strontium manganese oxide SrMn2O4 (C2221) / r²SCAN+U+rVV10 / formation energy -2.39 eV per atom
rubidium tetrabromoaurate (P21/c) / r²SCAN+rVV10 / formation energy -0.85 eV per atom [measured: formation enthalpy -497.5 kJ/mol, or -0.8594 eV/atom (isoperibol solution calorimetry)]